Calculated properties

compound, symmetry, case, theory, remark, result, expt.
AgSeF5, "Cc, no. 9", -, r2SCAN-L, -, calculated widest gap near the Fermi level 3.214 eV; calculated gap between filled and empty levels 3.214 eV, -
Zr3NbCu2, "P4/mmm, no. 123", "Sc_Nb, substituted fraction x = 1/4", HSE06, doubtful: it includes the strain energy of another functional's geometry, substitution energy -0.3 eV, -
AgInSn, "R3m, no. 160", "(11-20) face, 8.4 Å slab", r2SCAN, -, density of states within about 0.2 eV of the Fermi level 0.351 states/eV per atom, -
CuGaSiO4, "I212121, no. 24", "Sb_Si, substituted fraction x = 1/4", r2SCAN, -, lattice constant a 6.858 Å; lattice constant b 6.882 Å; lattice constant c 6.906 Å; change in volume per atom 3.163 %, -
Y8CSe3S4, "R-3m, no. 166", "V_S^0 (site 2 of 2), relative to the pure elements, supercell of 32 atoms", r2SCAN, -, formation energy 4.8 eV, -
TiPtAuCu, "I-4m2, no. 119", "(100) face, 11.7 Å slab", WC, doubtful: it includes the strain energy of another functional's geometry, surface energy 2.0 J/m², -
NbW2Mo3, Cmmm, "neutral W-on-Mo antisite (next to 4 Mo and 4 W), 36-atom cell", r2SCAN, -, density of states within about 0.4 eV of the Fermi level 0.440 states/eV per atom, -
Hf2TiN2, "C2/m, no. 12", -, r2SCAN, -, volume 13 Å³ per atom, -
CaSc4Ni5, "P4/mmm, no. 123", -, SevenNet-0 (machine-learned potential), -, volume 17 Å³ per atom, -
TiAl2, C2/m, "Cd substituting for Ti, 1 in 18", PBEsol, doubtful: it relaxed to a cell whose proportions differ from the given one's by over 8%, substitution energy 2.2 eV, -
iron platinum, "C2/m, no. 12", "(100) face, 8.6 Å slab", PBEsol, -, density of states within about 0.2 eV of the Fermi level 0.900 states/eV per atom; spin polarisation near the Fermi level -55.01 %; largest spin moment on one atom 2.941 μB, -
Si2Sb2Te3S3, P1, -, HSE06+D3(BJ), doubtful: it includes the strain energy of another functional's geometry, energy of mixing from SiSbTe3 and SiSbS3 in the R-3 structure 20.54 meV/atom, -
Y2SiSe, R-3m, -, r2SCAN+D3(BJ), -, volume 24 Å³ per atom, -
lead hafnium oxide, "R-3, no. 148", -, r2SCAN, -, volume 17 Å³ per atom, "PbHfO3 (Pbam): volume 14.10 Å³/atom (100 K, diffraction)"
ZrTi3Nb3, "P21/m, no. 11", "(110) face, 7.7 Å slab", r2SCAN, -, surface energy 2.1 J/m², -
Al6Ge5, R-3c, "Pd substituting for Ge (4-fold site), 1 in 20", mBEEF, doubtful: it includes the strain energy of another functional's geometry, substitution energy 0.1 eV, -
MnAuO3, "P21/m, no. 11", "(100) face, 8.9 Å slab", HSE06, not the ground state, ionization energy 8.0 eV, -
Ti2Te3, "C2/m, no. 12", "(001) face, 17.3 Å slab", r2SCAN+SOC, doubtful: it includes the strain energy of another functional's geometry, surface energy 0.3 J/m², -
KBaBi, "P63/mmc, no. 194", "(11-20) face, 12.1 Å slab", r2SCAN, -, electron affinity 2.4 eV, -
In2AlAs3, "P1, no. 1", -, HSE06, -, calculated widest gap near the Fermi level 1.028 eV; calculated gap between filled and empty levels 1.028 eV, -
VCr2Pt8, Immm, -, r2SCAN, -, calculated band gap 0.0 eV, -
fergusonite yttrium orthotantalate, "C2/c, no. 15", "(110) face, 9.5 Å slab", r2SCAN, -, ionization energy 5.5 eV, -
NbNiAl2, I-4m2, "Cd substituting for Al (site 2 of 2), 10% Cd", AM05, -, density of states within about 0.4 eV of the Fermi level 0.749 states/eV per atom, -
Ti4O5, "I4/m, no. 87", "S_O (5-fold site), substituted fraction x = 1/20", SG4, -, density of states within about 0.4 eV of the Fermi level 0.479 states/eV per atom, -
Sc4Rh2NiGa, "R-3m, no. 166", -, optPBE-vdW, -, density of states within about 0.4 eV of the Fermi level 0.623 states/eV per atom, -
distrontium silicate, "Fddd, no. 70", "(010) face, 5.1 Å slab", MACE-MPA-0 (machine-learned potential), -, surface energy 0.7 J/m², -
SnFBr, "P21/m, no. 11", "two-dimensional crystal, 1L", HSE06, "doubtful: the cells may differ in a second way, such as a distortion that only some of them made, so their differences needn't come from the stated change", ionization energy 6.4 eV, -
In3Al2NP4, Cm, "Fe substituting for Al (next to 4 P), 1 in 6", r2SCAN, "doubtful: the moment doesn't fit the electron count, so bands are partly filled on this k-mesh", calculated gap between filled and empty levels 0.000 eV, -
YZrMo4, "F-43m, no. 216", "V_Mo^0, 24 atoms/cell", LDA, -, density of states within about 0.4 eV of the Fermi level 1.033 states/eV per atom, -
Mo2Ga2C, "P63/mmc, no. 194", "Ir_Mo, substituted fraction x = 1/16", r2SCAN, doubtful, substitution energy 1.0 eV, -
HfTiGe2O8, Cm, "N substituting for O (site 4 of 8), 1 in 24", r2SCAN+rVV10, -, net spin moment of the cell 1 μB; largest spin moment on one atom 0.691 μB, -
VInSbF6, "P3, no. 143", -, rVV10, -, calculated widest gap near the Fermi level 0.533 eV; calculated gap between filled and empty levels 0.533 eV, -